Calculated properties

Within r²SCAN, the v_Tl^0 defect in Lu5Tl3 (P6_3/mcm, hexagonal) (32-atom cell) is found to have an electronic density of states near the Fermi level (within about 0.4 eV) of 0.811 states/eV per atom.
Within DD-RSH-CAM, InGaN2 (Pc, monoclinic) is found to have a theoretical largest eigenvalue gap in the neighborhood of the Fermi level of 1.793 eV and a theoretical electronic gap between occupied and empty levels of 1.793 eV. Experimentally, In0.5Ga0.5N (alloy, wurtzite, P63mc) has a band gap of 1.75 eV (film, 295 K, optical absorption).